Calculated properties

tetragonal Nb5Si3 (I4/mcm), -1.2% isotropic strain within the (110) plane / MACE-MPA-0 (machine-learned potential) / volume per atom 16 Å³ per atom; vs lab value: unstrained Nb5Si3 (I4/mcm): volume = 15.91 Å³/atom (diffraction)
monoclinic Mg8Pt4Pd2LiZn (P2/m) / PET-MAD-S 1.6 (machine-learned potential) / volume per atom 16 Å³ per atom
tetragonal SrMnSb2 (P4/nmm) / r²SCAN / volume per atom 28 Å³ per atom
tetragonal CdSnZn2Te4 (I-4) / PET-MAD-S 1.6 (machine-learned potential) / volume per atom 34 Å³ per atom
monoclinic TiMo4Co (C2/m) / EAM (force field) / volume per atom 15 Å³ per atom
hexagonal HgTe (P63/mmc) / AM05 (remark: doubtful: it relaxed to a cell whose proportions differ from the given one's by over 8%) / volume per atom 35 Å³ per atom; vs lab value: HgTe (F-43m): volume = 33.85 Å³/atom (diffraction)
orthorhombic FeTe (Cmcm) / PBEsol / volume per atom 17 Å³ per atom; vs lab value: FeTe (P63/mmc): volume = 17.67 Å³/atom (diffraction)
Bi2RuTiO6 (C2/m) / MACE-MPA-0 (machine-learned potential) / volume per atom 13 Å³ per atom
orthorhombic AgAlO2 (Pna21), -0.5% isotropic strain within the (001) plane / PBEsol / volume per atom 12 Å³ per atom; vs lab value: unstrained AgAlO2 (Pna21): volume = 12.73 Å³/atom (diffraction)
rhombohedral Ti5Ga2C3 (R-3m) / PBEsol / volume per atom 13 Å³ per atom
tetragonal PtInPb (P4/nmm) / PET-OMat-S (machine-learned potential) / volume per atom 25 Å³ per atom
cubic NiRhPdGa (F-43m), +1% isotropic strain within the (001) plane / PET-OMat-S (machine-learned potential) / volume per atom 14 Å³ per atom